Computed values

Calculations on Cs2RhI5 (space group P4/mmm) with PBEsol+DMFT yield a calculated band gap of 0.0 eV.

With evGW0@r2SCAN, we obtain for Ag2ZnGeSe4 (space group Pmn2_1) a calculated band gap of 1.0 eV.

Calculations on C2N2S (space group Pbca) (+2% biaxial strain parallel to (100)) with RS-DDH yield a calculated band gap of 6.7 eV.

Calculations on CuAl3P2S2 (space group P-4m2) (at the lattice parameters of CuAl3P2Se2) with ωB97X yield a calculated band gap of 7.2 eV.

With HSE, we obtain for Mg3Hg2SeTe4 (space group R3m) (-2% biaxial strain parallel to (0001)) a calculated band gap of 1.2 eV.

Measurements on SrRuO3 (Pnma) at ambient pressure find a band gap of 0 eV (a metal, no gap). With LDA, we obtain for SrRuO3 (space group P63mc) (at 15 GPa) a calculated band gap of 0.0 eV.

Calculations on In2Ga5P7 (space group R3m) with GGA-PBEsol yield a calculated band gap of 0.9 eV.

With LDA, we obtain for Sr4As2ClBr (space group P-1) (pressurized to 3 GPa) a calculated band gap of 0.4 eV.

Calculations on HfVCo2B6 (space group C2/m) with r²SCAN yield a calculated band gap of 0.0 eV.

With GGA-PBEsol, we obtain for CoNiCu3 (space group Cm) ([001]–[010] shear strain: +5.4%) a calculated band gap of 0.0 eV.

Calculations on TiCo2Ge (space group P4/mmm) with SOGGA yield a calculated band gap of 0.0 eV.

With HSE03, we obtain for hexagonal WN (space group P-6m2) ([0001]–[1-100] shear strain: +2.25%) a calculated band gap of 0.0 eV.

With r²SCAN, we obtain for Ag6ZnGa (space group P4/mmm) a calculated band gap of 0.0 eV.

Calculations on W3GaC2 (space group P6_3/mmc) (-0.8% biaxial strain parallel to (0001)) with HSE yield a calculated band gap of 0.0 eV.

Calculations on MnP-type ZrTe with HSE12s yield a calculated band gap of 0.0 eV.

Calculations on CuAl3In2Se8 (space group P-4) with HSE yield a calculated band gap of 1.6 eV.